formula, symmetry, system, theory, remark, result, experiment
MgMn2Rh3, "P4/mmm, #123", -, DFT-r2SCAN, -, mean density of states in a window of roughly ±0.2 eV centred on EF 0.921 states/eV per atom; electron spin polarization in an energy window around EF 63.30 %; largest local spin magnetic moment μ_spin 3.742 Bohr magnetons, -
CrIr3Ru2, Amm2, -0.5% uniaxial strain along [010], DFT-r2SCAN, -, mean density of states in a window of roughly ±0.2 eV centred on EF 0.740 states/eV per atom; strain energy 0.667 meV/atom; axial stress under uniaxial loading (tensile positive) -2.915 GPa, -
CuBiSb, "I4mm, #107", keeping the CuInSb lattice, HSE06+D3(BJ), -, mean density of states in a window of roughly ±0.2 eV centred on EF 0.474 states/eV per atom, -
Sr2TaZrO6, R-3, on the lattice of Ca2TaZrO6, DFT-HSE06, -, mean density of states in a window of roughly ±0.2 eV centred on EF 0.179 states/eV per atom, -
Zr2AlB, "R-3m, #166", -, HISS, -, mean density of states in a window of roughly ±0.2 eV centred on EF 0.431 states/eV per atom; ⟨vF⟩ 5.062 10⁵ m/s, -
KAc2OsSe6, "Fm-3m, #225", -, DFT-PBEsol, -, mean density of states in a window of roughly ±0.2 eV centred on EF 0.999 states/eV per atom; electron spin polarization in an energy window around EF 4.63 %; largest local spin magnetic moment μ_spin 0.361 Bohr magnetons, -
NiAgCu2, P2/m, +1% biaxial strain in the (100) plane, DFT-HSE06, -, mean density of states in a window of roughly ±0.2 eV centred on EF 0.279 states/eV per atom; ⟨vF⟩ 9.192 10⁵ m/s, -
WSbBi, "I4/mmm, #139", -, SCAN, -, mean density of states in a window of roughly ±0.2 eV centred on EF 0.424 states/eV per atom, -
In2GaAs3, "I4/mmm, #139", -, DFT (LDA), -, mean density of states in a window of roughly ±0.2 eV centred on EF 0.546 states/eV per atom, -
MoNi2, "P6/mmm, #191", -, DFT (LDA), -, mean density of states in a window of roughly ±0.2 eV centred on EF 0.901 states/eV per atom; ⟨vF⟩ 3.881 10⁵ m/s, -
La3NiO, "Pm-3m, #221", -, DFT-PBEsol, -, mean density of states in a window of roughly ±0.2 eV centred on EF 1.327 states/eV per atom, -
AgCuZn4, "C2/m, #12", -, HISS, -, mean density of states in a window of roughly ±0.2 eV centred on EF 0.162 states/eV per atom, -
ScNi4Zn, "F-43m, #216", (001)-plane biaxial strain: +0.75%, HISS, -, mean density of states in a window of roughly ±0.2 eV centred on EF 0.370 states/eV per atom; strain energy 0.984 meV/atom; average in-plane stress (tensile positive) 1.660 GPa, -
CSi4, "Imm2, #44", (001)-plane biaxial strain: +4.5%, MS-PBEl, "doubtful: the k-mesh, or the interpolation on it, may be too coarse", mean density of states in a window of roughly ±0.2 eV centred on EF 0.034 states/eV per atom, -
L12 Fe3Ga, -, -1% strain applied along the [110] axis, SCAN, -, mean density of states in a window of roughly ±0.2 eV centred on EF 0.409 states/eV per atom; ⟨vF⟩ 3.534 10⁵ m/s; electron spin polarization in an energy window around EF -51.70 %; largest local spin magnetic moment μ_spin 2.518 Bohr magnetons, unstrained Fe3Ga (Fm-3m): ordered moment = 1.7 μB (for Fe)
MgLa2CoC, "P4/mmm, #123", under 2 GPa, DFT-HSE06, -, mean density of states in a window of roughly ±0.2 eV centred on EF 0.502 states/eV per atom, -
Co2Al3, "P-3m1, #164", -, WC, -, mean density of states in a window of roughly ±0.2 eV centred on EF 0.784 states/eV per atom, -
Y3CoO, "P4/mbm, #127", -, v2-sregTM, -, mean density of states in a window of roughly ±0.2 eV centred on EF 0.781 states/eV per atom, -
Cu3AsSe4, "P-43m, #215", -, MVS, -, mean density of states in a window of roughly ±0.2 eV centred on EF 0.301 states/eV per atom, -
CoNiW2P4, "P-3m1, #164", under 1.5 GPa, DFT-r2SCAN, -, mean density of states in a window of roughly ±0.2 eV centred on EF 0.307 states/eV per atom, -
Mn2NiMoO6, R3, -, LDA+U, -, mean density of states in a window of roughly ±0.2 eV centred on EF 0.776 states/eV per atom; electron spin polarization in an energy window around EF -21.20 %; largest local spin magnetic moment μ_spin 4.104 Bohr magnetons, -
TiSn2S2Te2Se2, C2/m, -3% biaxial strain in the (100) plane, r2SCAN+D3(BJ), -, mean density of states in a window of roughly ±0.2 eV centred on EF 0.271 states/eV per atom; average in-plane stress (tensile positive) -1.769 GPa, -
Hf4TiMo, Amm2, -, N12, -, mean density of states in a window of roughly ±0.2 eV centred on EF 1.355 states/eV per atom, -
ZrTi5AlP2, "Amm2, #38", keeping the ZrTi5AlAs2 lattice, DFT-HSE06, -, mean density of states in a window of roughly ±0.2 eV centred on EF 0.313 states/eV per atom, -